With r2SCAN+rVV10, we obtain for acetamide (C2H5NO) [R3c] a V/N of 9 Å3/atom. As measured, C2H5NO (R3c) has a volume of 9.65 Å³/atom (diffraction).
With r²SCAN, we obtain for Ba2Au3ZnSn4 [P-4m2] an interband imaginary permittivity ε″ at 0.5 eV of 53, an interband imaginary permittivity ε″ at 0.75 eV of 25, an interband imaginary permittivity ε″ at 1 eV of 19, an interband imaginary permittivity ε″ at 1.25 eV of 18, an interband imaginary permittivity ε″ at 1.5 eV of 16 and an interband imaginary permittivity ε″ at 2 eV of 14.
Calculations on Mg5Ir2 [P6_3/mmc] with r²SCAN yield a g(EF) of 0.38 per eV per atom.
With r2SCAN shifted to the HSE06 gap, we obtain for Li7CoN4 [P4_2/nmc] a RI at 589 nm (polarization ⊥ c) of 4.37 and a refractive index for 589 nm light polarised parallel to the c-axis of 2.91.